Calculated properties

RuSi (space group #166) | PBEsol | density: 8.702 g/cm^3 | average nearest-neighbor distance: 2.520 Å | average bond length from Si to its 8 closest atoms: 2.520 Å; vs observed: RuSi (cubic): density 8.246 g/cm³
Ta₂O₅ (space group #10) | HSE06@PBE | calculated width of the largest electronic gap close to E_F: 3.942 eV | calculated occupied-unoccupied gap: 3.942 eV; vs observed: Ta2O5 (Amm2): band gap 4.0 eV (powder, diffuse reflectance)